With DFT-r2SCAN, we obtain for the Sc-Ag-Ga compound ScAgGa (No. 71) a volume of 18 Å³ per atom.
With DFT-HSE06, we obtain for sodium silver gold carbide (Na3AgAu2C6) (No. 12) a volume of 19 Å³ per atom.
Calculations on perovskite NaCoF3 with PET-OMat-S (machine-learned potential) (remark: not the ground state) yield a volume of 12 Å³ per atom. Experimentally, it has a volume of 11.83 Å³/atom (293 K, diffraction).
Calculations on lanthanum bismuth sulfide (La3BiS2) (No. 164) with PET-OMAD-S (machine-learned potential) yield a volume of 28 Å³ per atom.
Calculations on hafnium dioxide (No. 137) with TM yield a volume of 11 Å³ per atom. As measured, HfO2 (P21/c) has a volume of 11.53 Å³/atom (diffraction).
Calculations on scandium silver selenide (ScAgSe2) (No. 19) with optPBE-vdW yield a volume of 23 Å³ per atom.
With r2SCAN+D3(BJ), we obtain for sodium thallium oxide (NaTlO2) (No. 141) a volume of 13 Å³ per atom.
Calculations on Ir4Sb4SeS3 (No. 146) with DFT-HSE06 yield a volume of 19 Å³ per atom.